{"formula": "Ag2 Be1 O4 Ti1", "sg": "I4̄2m", "xc": "DD-RSH-CAM", "computed smallest direct gap [eV]": 4.040}
{"formula": "In1 Lu1 Se2", "sg": "R3m", "case": "(0001) plane strained biaxially by -1%", "xc": "HISS", "computed smallest direct gap [eV]": 2.634, "elastic strain energy [meV/atom]": 1.506, "⟨σ∥⟩ (tension positive) [GPa]": -0.876}
{"formula": "Hg2 S5 Zn3", "sg": "R3m", "case": "ε_[112̄0] = +2%, uniaxial", "xc": "r2SCAN", "computed smallest direct gap [eV]": 0.920}
{"formula": "Ba2 O5 W1", "sg": "Pnma", "case": "uniaxial strain ∥ [100]: +3.6%, transverse dimensions constant", "xc": "RS-DDH", "computed smallest direct gap [eV]": 5.053, "observed": "unstrained Ba2 O5 W1 (Pnma): band gap = 3.9 eV (powder, UV-vis diffuse reflectance)"}
{"formula": "Al2 Ga1 In1 Sb4", "sg": "P3m1", "xc": "SCAN+rVV10", "remark": "doubtful: the cell isn't fully relaxed", "computed smallest direct gap [eV]": 0.016}
{"formula": "Ba3Sr2SnS6", "sg": "C2", "xc": "HSE06", "computed smallest direct gap [eV]": 2.913}
{"formula": "Ag2 Ge1 Se2 Te1", "sg": "Imm2", "xc": "HSE06", "remark": "doubtful", "computed smallest direct gap [eV]": 0.378}
{"formula": "Mg3ZnSe2Te2", "sg": "R3m", "xc": "r2SCAN", "computed smallest direct gap [eV]": 1.934}